r2SCAN+SOC predicts that Sr2Hf3O8 (C2/m) has a hole-band spin splitting of 0.00 meV, a valence-band spin-splitting constant of 0.00 eV Å, a conduction-band spin splitting Δc of 0.00 meV and a spin-splitting strength α in the conduction band of 0.00 eV Å. r2SCAN+U predicts that iron oxyfluoride (P42/m) has a spacing between the uppermost valence band and the next one of like spin of 0.00 eV. r2SCAN+U predicts that AlCrUO6 (P-31c) has a net spin moment of 0.33 μB per atom. DFT-r2SCAN gives the 121Sb Mössbauer spectrum of Pd2SbTe3 (P-3m1) a Sb isomer shift δ (vs. InSb) of -2.93 mm/s, a quadrupolar coupling constant at the Sb nucleus of -5.96 mm/s, a Vzz at the Sb nucleus of 13.6 ×10²¹ V/m² and an EFG asymmetry (Sb) of 0.00. DFT-r2SCAN predicts that BaPtWO6 (P312) has a bulk elastic modulus of 99 GPa. r2SCAN+rVV10 shifted to the HSE06 gap gives (NH4)2TcCl6 (Fm-3m) a static index of refraction (electronic only) of 1.91, an optical permittivity ε_opt of 3.66, a n at 589 nm of 1.98, a V-number of 16, a threshold energy for direct absorption of 1 per micrometer of 3.46 eV and a theoretical absorption onset relative to the band gap of 0.40 eV. DFT-r2SCAN predicts that Mg2Au3Zn4 (C2/m) has an unscreened plasma energy of the conduction electrons of 6.84 eV, a lowest bare plasma energy over all polarisations of 6.12 eV, a lowest plasmon energy of 11.14 eV, a Q_LSP (−ε′/ε″) at 633 nm of 0.87, a percentage of solar radiation absorbed by an opaque slab of 24 % and a light transmittance τv of a 10 nm layer of 17 %. DFT-r2SCAN gives Ce6CdSi2S14 (P3) a number of electrons in occupied 3p states per S atom of 4.7 and a centroid of the occupied S 3p PDOS (E_VBM = 0) of -3.21 eV. DFT-r2SCAN predicts that Pd3Cu3Zn2 (Pmmm) has an unscreened plasma energy of the conduction electrons of 6.30 eV, a lowest bare plasma energy over all polarisations of 5.41 eV, a Q_LSP (−ε′/ε″) at 633 nm of 0.51, a percentage of solar radiation absorbed by an opaque slab of 32 %, a light transmittance τv of a 10 nm layer of 26 % and a hyperbolic bandwidth of 0.00 eV. DFT-r2SCAN predicts that Li2Sr6Cd (Fmmm) has a formation energy from the elements of -0.07 eV atom⁻¹. GW (G0W0@r2SCAN) predicts that hexagonal gallium(II) sulfide has a theoretical direct gap Eg^dir of 3.06 eV, a quasiparticle renormalization factor Z at the VBM of 0.78, a CBM quasiparticle weight Z of 0.80, a theoretical energy gap including spin-orbit interaction of 2.81 eV and a theoretical min. direct gap (incl. SOC) of 3.06 eV. Measurements on GaS (P63/mmc) find a smallest direct gap of 3.05 eV (hexagonal) and a band gap of 2.59 eV (beta polytype, hexagonal, 77 K). DFT-r2SCAN gives Ga5Sn2 (C2/m) a Vzz at the Sn nucleus of 6.56 ×10²¹ V/m² and an EFG asymmetry (Sn) of 0.05. DFT-r2SCAN predicts that Nb2RhIr5 (Pbam) has a maximum ρλ over the transport axes of 18.0 ×10⁻¹⁶ Ω m². DFT-r2SCAN predicts that ThCu4Si3 (P4/mmm) has a formation energy from the elements of -0.38 eV atom⁻¹. DFT-r2SCAN predicts that TlAgCeF6 (P-31c) has an E_above_hull of 91 meV per atom, an E_coh of 4.43 eV atom⁻¹, a mass per unit volume of 5.04 g/cm3 and an E_form (SOC) of -2.832 eV atom⁻¹. DFT-r2SCAN gives Y2Cu(SO4)2(TeO3)2 (P-1) an electron eff. mass (16° off the (100) normal) of 38 m₀. DFT-r2SCAN predicts that Ce5AgSn3 (P63/mcm) has a formation energy from the elements of -0.67 eV atom⁻¹. DFT-r2SCAN gives Heusler CuAuZn2 (Fm-3m) an elastic constant C11 of 136 GPa, an elastic constant C12 of 137 GPa and an elastic constant C44 of 64.7 GPa. r2SCAN+rVV10 gives ZnC4N2S4O8F12 (P21/c) a Vzz at the Zn nucleus of -2.79 ×10²¹ V/m², an EFG asymmetry (Zn) of 0.11, an abs(CQ) for Zn of 8.22 MHz, a position of the highest-frequency peak in the zinc NQR spectrum of 2.46 MHz, a Vzz at the N nucleus of 8.99 ×10²¹ V/m² and an EFG asymmetry (N) of 0.30. r2SCAN shifted to the HSE06 gap predicts that lanthanum sulfate (R-3c) has a threshold energy for direct absorption of 1 per micrometer of 7.51 eV, a theoretical absorption onset relative to the band gap of 0.07 eV, a threshold energy for direct absorption of 10 per micrometer of 7.57 eV, a direct-transition absorption coefficient α(589 nm) of 0.00 per μm and a theoretical maximum power conversion efficiency of a 0.5 μm thick solar cell from direct absorption of 0.0 %. DFT-r2SCAN gives HfRh5As (P4/mmm) a Rh–As nearest-neighbor distance of 2.46 angstrom, a Hf–Rh nearest-neighbor distance of 2.78 angstrom and a minimum Rh–Rh interatomic distance of 2.78 angstrom. r2SCAN+rVV10 gives indium monosulfide (R-3m) a hole eff. mass (ab plane) of 2.1 m₀ and an effective mass of holes in the c direction of 0.16 m₀. r2SCAN+U gives SrCoF5 (C2/c) a max. atomic-sphere spin moment ms of 3.10 μ_B, a mean spin-splitting energy over the uppermost 1 eV of the occupied bands of 0.019 eV, an average spin splitting in the lowest 1 eV of unoccupied states of 0.014 eV and a relative energy of the lowest-lying non-altermagnetic spin structure (lowest altermagnet taken as zero) of 0.0 meV per magnetic atom. DFT-r2SCAN predicts that Sc2Rh4GaGe (P4/mmm) has an unscreened plasma energy of the conduction electrons of 3.61 eV, a lowest bare plasma energy over all polarisations of 2.84 eV, a lowest plasmon energy of 14.31 eV, a percentage of solar radiation absorbed by an opaque slab of 51 %, a light transmittance τv of a 10 nm layer of 29 % and a hyperbolic bandwidth of 0.00 eV.